CuPt-ordered GaAs$_{0.5}$Sb$_{0.5}$ [R3m] was studied in PBE, where its lattice parameter a equals 4.236 Å, its lattice parameter c equals 20.76 Å, its ρ equals 5.191 g/cc, its ⟨d$_{NN}$⟩ equals 2.543 Å and its avg. distance from Ga to its 4 NNs equals 2.595 Å.
Within PBE+D3(BJ), a two-dimensional (2D) nanosheet of ScSbSeTe$_{2}$ (bilayer, parallel stacking, Se over Sc) is found to have a lattice parameter a of 4.085 Å, a ⟨d$_{NN}$⟩ of 2.846 Å, a z$_{max}$ − z$_{min}$ of the atomic positions of 17.03 Å and an interlayer separation d (center to center) of 10.03 Å.
In experiments on EuCd2As2 (P-3m1), a = 4.44, c = 7.327 Å (trigonal layered, powder XRD Rietveld refinement). Within PBE, EuCd$_{2}$As$_{2}$ [P$\bar{3}$m1] is found to have a lattice parameter a of 4.508 Å, a lattice parameter c of 7.253 Å, a ρ of 6.850 g/cc, a ⟨d$_{NN}$⟩ of 2.829 Å and an avg. distance from As to its 7 NNs of 2.932 Å.
A sheet of MoSTe (two layers, parallel, Te over S) was studied in r²SCAN+D3(BJ), where its lattice parameter a equals 3.349 Å, its ⟨d$_{NN}$⟩ equals 2.519 Å, its z$_{max}$ − z$_{min}$ of the atomic positions equals 10.56 Å and its interlayer separation d (center to center) equals 7.206 Å.